{"compound": "Ta2Nb2AsP3", "space_group": "Cm", "method": "optB88-vdW", "volume [Å³/atom]": 16.6}
{"compound": "HfZrCoP", "space_group": "P2_1/m", "system": "uniaxially strained by -2.25% along [100]", "method": "PET-OMat-S (machine-learned potential)", "volume [Å³/atom]": 16.3}
{"compound": "K3CrF7", "space_group": "P4/mbm", "system": "in the ferromagnetic phase", "method": "GGA-PBE", "volume [Å³/atom]": 16.5}
{"compound": "Cd4Mn2Se3Te3", "space_group": "Pm", "system": "-2.4% (001) biaxial strain", "method": "PET-OMat-S+D3(BJ) (machine-learned potential)", "volume [Å³/atom]": 29.4}
{"compound": "rock-salt indium(III) nitride", "space_group": "Fm-3m", "expt.": "InN (P63mc): volume = 15.39 Å³/atom (diffraction)", "method": "WC", "volume [Å³/atom]": 12.8}
{"compound": "WO3 (tungstic oxide)", "space_group": "P4/nmm", "expt.": "volume = 13.83 Å³/atom (diffraction)", "method": "MACE-MPA-0 (machine-learned potential)", "volume [Å³/atom]": 14.5}
{"compound": "MgZnO2", "space_group": "P3m1", "system": "uniaxially strained by -3% along [0001]", "method": "SevenNet-l3i5 (machine-learned potential)", "volume [Å³/atom]": 12.2}
{"compound": "Cu6PdSn", "space_group": "P4/mmm", "method": "GGA-PBE", "volume [Å³/atom]": 13.8}
{"compound": "MgHgSeTe", "space_group": "R3m", "system": "uniaxially strained by -4.5% along [1-100]", "method": "MACE-MPA-0 (machine-learned potential)", "volume [Å³/atom]": 31.8}
{"compound": "AgI", "space_group": "P63mc", "system": "started as P63mc", "expt.": "AgI (P6mm): volume = 34.45 Å³/atom (diffraction)", "method": "PBE+D3(BJ)", "volume [Å³/atom]": 31.1}
{"compound": "TaWRu3Co3", "space_group": "P4mm", "system": "-1.5% (001) biaxial strain", "method": "r²SCAN", "volume [Å³/atom]": 12.8}
{"compound": "InB3Sb4", "space_group": "Pm", "method": "PET-MAD-S 1.6 (machine-learned potential)", "volume [Å³/atom]": 21.6}